Calculations on SnGe2Se6 (C2/m) with r2SCAN+rVV10 (remark: doubtful: it relaxed to a cell whose proportions differ from the given one's by over 8%) yield a ΔHf of -0.24 eV atom⁻¹.

With r²SCAN, we obtain for ZrIr2Zn (P4/mmm) a ΔHf of -0.73 eV atom⁻¹.

With GGA-PBEsol, we obtain for beta-Si3N4 a ΔHf of -1.22 eV atom⁻¹. Measurements on it find a formation enthalpy of -828 kJ/mol (powder, 298.15 K, fluorine combustion calorimetry).

Calculations on tetragonal Al3AgAs2Se2 (No. 115) with rMS-RPBEl yield a ΔHf of -0.53 eV atom⁻¹.

Calculations on tetragonal AlZrSe (No. 129) with SevenNet-0 (machine-learned potential) yield a ΔHf of -0.88 eV atom⁻¹.

Calculations on Rh5Pt (P4/mmm) with MS-PBEl yield a ΔHf of -0.02 eV atom⁻¹.

Calculations on orthorhombic PdTi2Si2 (No. 71) with MS1 yield a ΔHf of -0.71 eV atom⁻¹.

Calculations on LaNiSi (I41md) with r²SCAN yield a ΔHf of -0.74 eV atom⁻¹.